AgCuS (Cmcm): theory against experiment

Volume. Experiment gives 18.00 Å³/atom (diffraction). Calculations give 16.97 Å³/atom with LDA, 17.94 Å³/atom with MACE-MPA-0+D3(BJ) (machine-learned potential), 17.95 Å³/atom with N12, 17.62 Å³/atom with PBEsol, 18.33 Å³/atom with r²SCAN, 19.22 Å³/atom with HSE06, 17.6 Å³/atom with PET-OMAD-S (machine-learned potential), 19.27 Å³/atom with SevenNet-0 (machine-learned potential), 18.11 Å³/atom with HSEsol, 16.13 Å³/atom with PET-OMAD-S+D3(BJ) (machine-learned potential), 17.45 Å³/atom with PBE+D3(BJ), 19.39 Å³/atom with SevenNet-l3i5 (machine-learned potential), 19.18 Å³/atom with PBE and 18.92 Å³/atom with PET-OMat-S (machine-learned potential).

Density. Experiment gives 6.194 g/cm³ (stromeyerite, X-ray density). Calculations give 6.14 g/cm³ with r²SCAN, 6.392 g/cm³ with PBEsol, 5.86 g/cm³ with HSE06, 6.35 g/cm³ with r2SCAN+rVV10, 6.638 g/cm³ with LDA, 5.82 g/cm³ with r2SCANh, 6.22 g/cm³ with HSEsol and 5.87 g/cm³ with PBE.